Crystal & Symmetry & Case & Method & Calculated E$_{gap}$ [eV] & experiment \\
\hline
monoclinic SnH$_2$F$_2$ & C2/c & - & rev-vdW-DF2 & 5.10 & - \\
rutile tungsten(IV) oxide & P4$_2$/mnm & +1% (100) biaxial strain & hybrid DFT (HSE06) & 0.00 & - \\
tetragonal Sr$_2$Pd$_4$As$_3$Pb & P$\bar{4}$m2 & - & DFT (PBEsol) & 0.00 & - \\
hexagonal MgSnSe$_2$ & P$\bar{6}$m2 & - & DFT (PBEsol) & 0.00 & - \\
hexagonal ScMn$_6$Al$_2$Ge$_4$ & P$\bar{6}$m2 & ferromagnetic configuration & TASK & 0.00 & - \\
cubic Cs$_2$NaZnF$_6$ & Fm$\bar{3}$m & +0.5% (111) biaxial strain & r²SCAN+SOC & 0.00 & - \\
rhombohedral calcium nitride chloride & R$\bar{3}$m & - & HSE06@PBE & 3.69 & - \\
cubic Au$_3$PS$_4$ & P$\bar{4}$3m & - & DFT (LDA) & 0.00 & - \\
fergusonite dysprosium orthoniobate & - & - & SCAN+rVV10 & 1.46 & band gap = 4.93 eV (monoclinic fergusonite, powder, UV-vis diffuse reflectance) \\
Ag2CuInS4 & I-42m & +1.6% biaxial strain in the (001) plane & hybrid DFT (HSE06) & 0.00 & - \\
orthorhombic Ba$_5$SSe$_4$ & Immm & - & N12-SX & 2.97 & - \\
body-centered cubic elemental silver & - & +1.2% uniaxial strain parallel to [001] & hybrid DFT (HSE06) & 0.00 & unstrained Ag (phase not stated): band gap = 0 eV (a metal, no gap) \\